{"formula": "monoclinic Al₂As₃PSr₃", "sg": "C2, no. 5", "case": "uniaxial strain ε = +2.4% along [100]", "xc": "PET-OMat-S (machine-learned potential)", "energy relative to the unstrained cell [meV/atom]": 3.221, "uniaxial stress, positive in tension [GPa]": 1.567}
{"formula": "In3AlPAs3", "sg": "Pmm2", "xc": "r²SCAN", "remark": "without LO-TO splitting", "highest zone-center phonon frequency [cm-1]": 377}
{"formula": "monoclinic BGa₂InN₃P", "sg": "Cm, no. 8", "xc": "DFT-LDA", "formation energy [eV/atom]": -0.35}
{"formula": "tetragonal Si₂Sn", "sg": "I4₁/amd, no. 141", "case": "+0.8% biaxial strain parallel to (110)", "xc": "r²SCAN", "strain normal to the (110) plane [%]": -0.648}
{"formula": "HfTiS2Se2", "sg": "P2/m", "xc": "r2SCAN+D3(BJ)", "highest zone-centre vibration of the computed cell [cm⁻¹]": 327.3}
{"formula": "orthorhombic MoNSiW", "sg": "Pmm2, no. 25", "xc": "GGA-PBEsol", "formation energy [eV/atom]": -0.23}
{"formula": "K2AuCuTe2", "sg": "C2/m", "xc": "r²SCAN", "remark": "without LO-TO splitting", "highest zone-center phonon frequency [cm-1]": 269}
{"formula": "triclinic GePtSe₂Te₂", "sg": "P1̄, no. 2", "xc": "HSE", "theoretical band gap [eV]": 0.00}
{"formula": "ZnCl2", "sg": "I-42d", "xc": "HSE12", "theoretical band gap [eV]": 6.10}
{"formula": "SrMg3SnN4", "sg": "Cm", "case": "+2.25% biaxial strain in the (001) plane, other dimensions held", "xc": "SevenNet-0 (machine-learned potential)", "energy relative to the unstrained cell [meV/atom]": 9.751, "mean in-plane stress, positive in tension [GPa]": 4.457}
{"formula": "hexagonal AlMo₄N₂Ru", "sg": "P6̄m2, no. 187", "xc": "r²SCAN", "volume [Å³/atom]": 12.5}
{"formula": "C15 Al₂Ca", "xc": "GGA-PBEsol", "volume [Å³/atom]": 20.8, "lab value": "volume = 21.49 Å³/atom (diffraction)"}
{"formula": "hexagonal Ca₂GaSiZn₂", "sg": "P6̄m2, no. 187", "xc": "GGA-PBEsol", "formation energy [eV/atom]": -0.42}
{"formula": "monoclinic ordered Si₁.₅Ge₀.₅C₃", "sg": "Cm, no. 8", "case": "-0.75% biaxial strain parallel to (100)", "xc": "r²SCAN", "energy relative to the unstrained cell [meV/atom]": 1.798, "mean in-plane stress, positive in tension [GPa]": -3.823}
{"formula": "tetragonal Ag₂GeMgTe₄", "sg": "I4̄2m, no. 121", "xc": "HSE", "remark": "without LO-TO splitting", "highest zone-center phonon frequency [cm-1]": 252}
{"formula": "monoclinic Br₂ClI₃Rb₂Zr", "sg": "Cm, no. 8", "case": "uniaxial strain ε = +2% along [001]", "xc": "HISS", "theoretical smallest direct gap [eV]": 3.381, "energy relative to the unstrained cell [meV/atom]": 0.615, "uniaxial stress, positive in tension [GPa]": 0.225}
{"formula": "ScSbO4", "sg": "Cmmm", "case": "+1.6% uniaxial strain along [010]", "xc": "GGA-PBEsol", "volume [Å³/atom]": 12.1}
{"formula": "rhombohedral Cl₆In₂LaRb", "sg": "R3, no. 146", "case": "+1.6% biaxial strain parallel to (101̄0)", "xc": "GGA-PBEsol", "static dielectric constant": 12.3}
{"formula": "hexagonal ordered In₁.₅Al₀.₅O₃", "sg": "P6̄m2, no. 187", "case": "uniaxial strain ε = +1.6% along [112̄0]", "xc": "GGA-PBEsol", "energy relative to the unstrained cell [meV/atom]": 1.278, "uniaxial stress, positive in tension [GPa]": 2.249}
{"formula": "pyrochlore lutetium titanate", "case": "uniaxial strain ε = +1% along [001]", "xc": "r²SCAN", "volume [Å³/atom]": 11.4}
{"formula": "tetragonal BaN₂Si", "sg": "I4̄2d, no. 122", "case": "+2.4% biaxial strain parallel to (110)", "xc": "G0W0+BSE", "refractive index at 589 nm with excitons": 2.543}
{"formula": "tetragonal AlN₂Zr", "sg": "I4₁/amd, no. 141", "xc": "PET-OMat-S (machine-learned potential)", "lowest optical phonon at the zone centre (negative if imaginary) [cm⁻¹]": 24.14}
{"formula": "rhombohedral BiBr₆CsNa₂", "sg": "R3, no. 146", "case": "+2.4% biaxial strain in (0001), no Poisson relaxation", "xc": "r2SCANh", "theoretical band gap [eV]": 4.47}
{"formula": "orthorhombic NiB (nickel monoboride)", "sg": "Cmcm, no. 63", "xc": "PET-OMat-S (machine-learned potential)", "volume [Å³/atom]": 8.0, "lab value": "volume = 8.02 Å³/atom (diffraction)"}
{"formula": "rhombohedral F₆IRb", "sg": "R3̄, no. 148", "xc": "PBEsol+D3(BJ)", "remark": "doubtful: it includes the strain energy of another functional's geometry", "formation energy [eV/atom]": -2.09}
{"formula": "rhombohedral ordered Cd₀.₆Zn₀.₄S₀.₈Se₀.₂", "sg": "R3m, no. 160", "case": "uniaxial strain ε = -1.5% along [112̄0]", "xc": "r²SCAN", "theoretical smallest direct gap [eV]": 1.162}
{"formula": "BaPt2As2", "sg": "I4/mmm", "xc": "revTPSS", "theoretical band gap [eV]": 0.00}
{"formula": "tetragonal KRbSe", "sg": "P4₂/mmc, no. 131", "xc": "GGA-PBEsol", "volume [Å³/atom]": 39.6}
{"formula": "GeC", "sg": "R3m", "case": "on the lattice of SiC", "xc": "GGA-PBEsol", "lowest optical phonon at the zone centre (negative if imaginary) [cm⁻¹]": 77.81, "mean electronic relative permittivity": 7.350, "long-wavelength refractive index (mean over directions)": 2.711, "birefringence (extraordinary less ordinary index)": 0.030}
{"formula": "Cu2GeS3", "sg": "Imm2", "case": "-1.2% uniaxial strain along [001]", "xc": "r²SCAN", "lowest optical phonon at the zone centre (negative if imaginary) [cm⁻¹]": 68.12}
{"formula": "tetragonal AlBGaInN₄", "sg": "I4̄, no. 82", "xc": "r²SCAN", "lowest optical phonon at the zone centre (negative if imaginary) [cm⁻¹]": 194.1, "mean electronic relative permittivity": 5.609, "long-wavelength refractive index (mean over directions)": 2.368, "birefringence (extraordinary less ordinary index)": 0.043}
{"formula": "tetragonal Au₂GeTe₄Zn", "sg": "I4̄2m, no. 121", "xc": "GGA-PBEsol", "formation energy [eV/atom]": -0.07}